Computed values

formula & space group & case & theory & remark & result & expt. \\
\hline
ScAlN2 & P-4m2 & -0.8% biaxial strain in the (001) plane & GGA-PBEsol & - & C$_{33}$ 244.3 GPa; C$_{44}$ 66.57 GPa; strain-induced change in total energy 0.929 meV atom⁻¹; half-trace of the in-plane stress tensor (compression negative) -1.506 GPa; Voigt-Reuss-Hill Poisson ratio ν$_{VRH}$ 0.353; longitudinal acoustic velocity (polycrystalline average) 8.547 km/s & - \\
Ge & - & at p = 0.5 GPa & GGA-PBEsol & - & V/N 23 Å³/atom & Ge (Fd-3m) at ambient pressure: volume 22.64 Å³/atom (298 K, diffraction) \\
B2 RuGa & - & at p = 4.5 GPa & GGA-PBEsol & - & room-temperature resistivity 10 μΩ·cm & - \\
GaP (gallium phosphide) & - & at p = 1 GPa & GGA-PBEsol & - & length of lattice vector a 5.415 Å; density 4.213 g/cm^3; mean nearest-neighbor separation 2.345 Å; minimum distance from Ga to its nearest neighbors 2.345 Å; largest Ga–ligand distance in the first coordination shell 2.345 Å; volumetric strain -1.127 % & GaP (zincblende, F-43m) at ambient pressure: a = 5.451 Å (300 K), density 4.13 g/cm³ (300 K) \\
GaB$_3$P$_4$ & P$\bar{4}$3m, No. 215 & - & GGA-PBEsol & - & compression modulus 139 GPa & - \\
K4BeP2 & R-3m & - & GGA-PBEsol & - & frequency of the lowest Γ-point optical mode (negative values denote imaginary frequencies) 54.78 cm^-1; average lattice thermal conductivity at 300 K 1.321 W/m·K; lattice thermal conductivity κ$_⊥$ (normal to c) at 300 K 1.394 W/m·K; lattice contribution to the c-axis thermal conductivity at 300 K 1.175 W/m·K; orientation-averaged phonon thermal conductivity at 300 K for isotopically pure material 1.323 W/m·K & - \\
2H-CuInO2 & P63/mmc & - & PET-MAD-S 1.6+D3(BJ) (machine-learned potential) & - & average lattice thermal conductivity at 300 K 16.48 W/m·K; lattice thermal conductivity κ$_⊥$ (normal to c) at 300 K 14.63 W/m·K; lattice contribution to the c-axis thermal conductivity at 300 K 20.17 W/m·K; orientation-averaged phonon thermal conductivity at 300 K for isotopically pure material 16.79 W/m·K & - \\
TiSi2C3 & I-4m2 & -0.5% biaxial strain in the (001) plane & GGA-PBEsol & - & V/N 11 Å³/atom & - \\
NaCl-type AgCl & - & - & GGA-PBEsol & - & length of lattice vector a 5.445 Å; density 5.898 g/cm^3; mean nearest-neighbor separation 2.722 Å; average bond length from Ag to its 6 closest atoms 2.722 Å & a = 5.549 Å (chlorargyrite, rock salt, 299 K, X-ray diffraction), density 5.56 g/cm³ (cerargyrite, given as specific gravity) \\
ordered Ta$_{0.5}$Nb$_{0.5}$N & Pmm2, No. 25 & - & PET-OMat-S (machine-learned potential) & - & compression modulus 331 GPa & - \\
hcp Ag & P63/mmc & - & SCC-DFTB (tight binding) & - & density of states N(E) averaged over approximately E$_F$ ± 0.2 eV 0.342 states/eV per atom; ⟨v$_F$⟩ 11.47 10⁵ m/s & - \\
Au & - & (001)-plane biaxial strain: +1% & GGA-PBEsol & - & density 19.22 g/cm^3; mean nearest-neighbor separation 2.874 Å; minimum distance from Au to its nearest neighbors 2.874 Å; largest Au–ligand distance in the first coordination shell 2.915 Å; ε$_{zz}$ (z normal to the (001) plane) -1.877 % & unstrained Au (ccp, Fm-3m): density 19.32 g/cm³ (293 K) \\
zinc-blende BP & - & uniaxial strain ∥ [111]: +0.75% & GGA-PBEsol & - & V/N 12 Å³/atom & unstrained BP (F-43m): volume 11.68 Å³/atom (diffraction) \\
TiN (titanium nitride) & - & uniaxial strain ∥ [001]: +2.4% & r2SCAN meta-GGA & - & ρ$_{ab}$ (phonon-limited, 300 K) 17.08 μΩ·cm; ρ$_c$ (phonon-limited, 300 K) 25.63 μΩ·cm; electron-phonon coupling strength λ 0.853; 300 K electron mean free path 3.313 nm & unstrained TiN (fcc, Fm-3m): resistivity 21.7 μΩ cm (293 K); unstrained TiN (rock-salt, Fm-3m): resistivity 25 μΩ cm \\
TiTaN (titanium tantalum nitride) & P3m1, No. 156 & - & RPBE & - & V/N 13 Å³/atom & - \\
rock-salt PbSe & Fm$\bar{3}$m, No. 225 & - & SCAN & - & effective mass of electrons 0.14 mₑ & electron mass 0.07 m_e (300 K) \\
BaSe$_3$ (barium selenide) & P$\bar{4}$2$_1$m, No. 113 & - & PET-OMAD-S (machine-learned potential) & - & C$_{44}$ 26.87 GPa; Voigt-Reuss-Hill Poisson ratio ν$_{VRH}$ 0.239; longitudinal acoustic velocity (polycrystalline average) 3.334 km/s; transverse wave speed c$_T$ in a polycrystalline solid 1.953 km/s; Debye temperature from elastic constants 214.5 K & - \\
epsilon-ZrH$_2$ & I4/mmm, No. 139 & - & GGA-PBE & doubtful & ⟨v$_F$⟩ 4.152 10⁵ m/s & - \\
famatinite Cu3SbS4 & I-42m & - & PET-MAD-S 1.6 (machine-learned potential) & - & V/N 19 Å³/atom & volume 19.55 Å³/atom (diffraction) \\
half-Heusler MgAgSb & - & - & GGA-PBEsol & - & density of states N(E) averaged over approximately E$_F$ ± 0.2 eV 0.163 states/eV per atom; ⟨v$_F$⟩ 7.229 10⁵ m/s; shear modulus (VRH average) 22.57 GPa; Young's modulus E in the Hill approximation 60.91 GPa; C$_{11}$ 82.95 GPa; C$_{12}$ 59.63 GPa & MgAgSb (I-4c2): Young's modulus 55 GPa (polycrystal, nanostructure, indentation) \\
zinc-blende AlP & F-43m & - & WC & - & V/N 20 Å³/atom & - \\
CaGaO (calcium gallium oxide) & P4/nmm, No. 129 & - & r²SCAN+D3(BJ) & doubtful & density of states N(E) averaged over approximately E$_F$ ± 0.2 eV 0.216 states/eV per atom & - \\
hexagonal WC & P$\bar{6}$m2, No. 187 & +2.4% strain along the [0001] axis, no transverse cell relaxation & GGA-PBEsol & - & density of states N(E) averaged over approximately E$_F$ ± 0.2 eV 0.136 states/eV per atom; Drude plasma energy ħω_p averaged over directions 3.088 eV; intraband plasma frequency ω$_p$ (E ∥ ab) 2.874 eV; c-axis unscreened plasma energy 3.477 eV; product of resistivity and electron mean free path, averaged over directions 28.67 10⁻¹⁶ Ω m²; bulk resistivity × MFP, basal plane 31.13 10⁻¹⁶ Ω m² & - \\
ordered Si$_{0.75}$Ge$_{0.25}$O$_2$ & Immm, No. 71 & - & GGA-PBE & doubtful: it includes the strain energy of another functional's geometry & E$_{form}$ -2.3 eV/atom & - \\